Calculated properties

r²SCAN+rVV10 run on YTi6Cl16 [Pnnm] finished: average volume per atom = 21.7 Å^3/atom
r²SCAN+rVV10 run on ThBa₂NaAs₃ [Cc, no. 9] finished: E_f = -1.25 eV atom⁻¹
DFT (r2SCAN) run on W₂HfB₆ [P6₃/mmc, no. 194] finished: E_f = -0.56 eV atom⁻¹
r²SCAN+D4 run on SiH₂Cl₂ [Cmcm, no. 63] finished: volumetric mass density = 1.60 g/cm3, formation energy with respect to competing phases = 1 meV per atom
DFT (r2SCAN) run on HfPbBa₃O₆ [R3̄c, no. 167] finished: average volume per atom = 17.8 Å^3/atom
r²SCAN+rVV10 run on CsKTe3 [Cmc21] finished: magnetic moment per atom = 0.00 μB/atom
r²SCAN+U run on Ba4Fe3O7 [Immm] finished: E_f = -2.31 eV atom⁻¹
DFT (r2SCAN) run on BaKSb₂O₆ [Fm3̄m, no. 225] finished: E_f = -1.97 eV atom⁻¹
DFT (r2SCAN) run on Ca4AlAsS4 [P3m1] finished: E_f = -2.04 eV atom⁻¹
DFT (r2SCAN) run on Mn2AlGeTe6 [R3] finished: magnetic moment per atom = 0.70 μB/atom
r²SCAN+rVV10 run on CrSrSi₂O₆ [P1̄, no. 2] finished: E_f = -2.96 eV atom⁻¹
r²SCANh run on ordered Ba₀.₂Sr₀.₈S [Immm, no. 71] finished: computed smallest valence-to-conduction band separation at the same k-point = 3.52 eV, volumetric mass density = 3.76 g/cm3, formation energy with respect to competing phases = 14 meV per atom
DFT (PBE) run on MnLiSb [P4/nmm, no. 129] finished: volumetric mass density = 5.16 g/cm3, formation energy with respect to competing phases = 2 meV per atom, atomization energy per atom = 3.03 eV atom⁻¹
r²SCAN+rVV10 run on LuSiSe₃ [R3̄, no. 148] finished: volumetric mass density = 5.68 g/cm3, atomization energy per atom = 4.77 eV atom⁻¹
DFT (r2SCAN) run on MnCa₄Te₅ [R3̄m, no. 166] finished: volumetric mass density = 4.58 g/cm3, formation energy with respect to competing phases = 37 meV per atom, atomization energy per atom = 3.91 eV atom⁻¹
hybrid DFT (HSE06) run on ZrLu₂O₃F₄ [C2, no. 5] finished: computed band-gap energy = 6.71 eV
DFT (r2SCAN) run on CdCuO₂ [C2, no. 5] finished: E_f = -0.92 eV atom⁻¹
DFT (r2SCAN) run on NaCl-type lithium hydride finished: magnetic moment per atom = 0.00 μB/atom
DFT (r2SCAN) run on Li₃VO₄ (lithium orthovanadate) [P4̄3n, no. 218] finished: E_f = -2.42 eV atom⁻¹
r²SCAN+U run on Fe₂BaO₃ [Immm, no. 71] finished: largest atom-resolved magnetic moment = 3.28 μB, magnetization = 0.00 T, min(E_non-FM) − E_FM = -72 meV per magnetic atom
DFT (r2SCAN) run on RuOF3 [P42/mnm] finished: volumetric mass density = 4.41 g/cm3, formation energy with respect to competing phases = 40 meV per atom, atomization energy per atom = 4.02 eV atom⁻¹
r²SCAN+rVV10 run on FeMgBr₄ [R3̄m, no. 166] finished: E_f = -1.20 eV atom⁻¹
r²SCAN+U run on CuNiO₅S [P1̄, no. 2] finished: current spin polarization along the optimal direction = 0.0 %, maximal altermagnetic spin-splitting energy = 0.00 eV, average altermagnetic (AM) splitting of opposite-spin bands = 0.000 eV
DFT (r2SCAN) run on InCo₂Y [Pmma, no. 51] finished: average volume per atom = 18.2 Å^3/atom
DFT (PBE) run on AgBiS2 [I41/amd] finished: average volume per atom = 22.9 Å^3/atom; vs measured: AgBiS2 (P-3m1): volume = 22.79 Å³/atom (diffraction)
DFT (r2SCAN) run on Mn₃K₂S₄ [C222, no. 21] finished: magnetic moment per atom = 0.56 μB/atom
hybrid DFT (HSE06) run on zinc-blende cobalt(II) selenide finished: computed band-gap energy = 2.39 eV
GW (G0W0 from r²SCAN) run on Li₂GeO₃ (lithium metagermanate) [Cmc2₁, no. 36], start: r²SCAN finished: computed band-gap energy = 7.09 eV; vs measured: optical gap = 6.0 eV
r²SCAN+rVV10 run on Sr3PbTe4 [P4/mmm] finished: average volume per atom = 36.4 Å^3/atom
r²SCAN+rVV10 run on AlMnSi [P4/nmm, no. 129] finished: magnetic moment per atom = 0.71 μB/atom
r²SCAN+U+rVV10 run on MoZnCl₄ [C2/m, no. 12] finished: average volume per atom = 26.1 Å^3/atom
DFT (PBE) run on MgRbP [P4/nmm, no. 129] finished: average volume per atom = 27.4 Å^3/atom